DFT results

Crystal & Space group & Theory & Lattice parameter a [angstrom] & Lattice constant b [angstrom] & c [angstrom] & β angle [°] & experiment \\
\hline
Ca$_4$GdO$_{10}$B$_3$ & Cm, monoclinic & B3LYP & 8.144 & 16.168 & 3.581 & 101.29 & a = 8.105, b = 16.032, c = 3.56 Å (295 K, powder XRD, on the paper's own axes) \\
alpha-BiB$_3$O$_6$ & - & r²SCAN+D3 & 7.187 & 4.865 & 6.498 & 104.89 & a = 7.12, b = 4.995, c = 6.508 Å (four-circle X-ray diffraction, on the paper's own axes) \\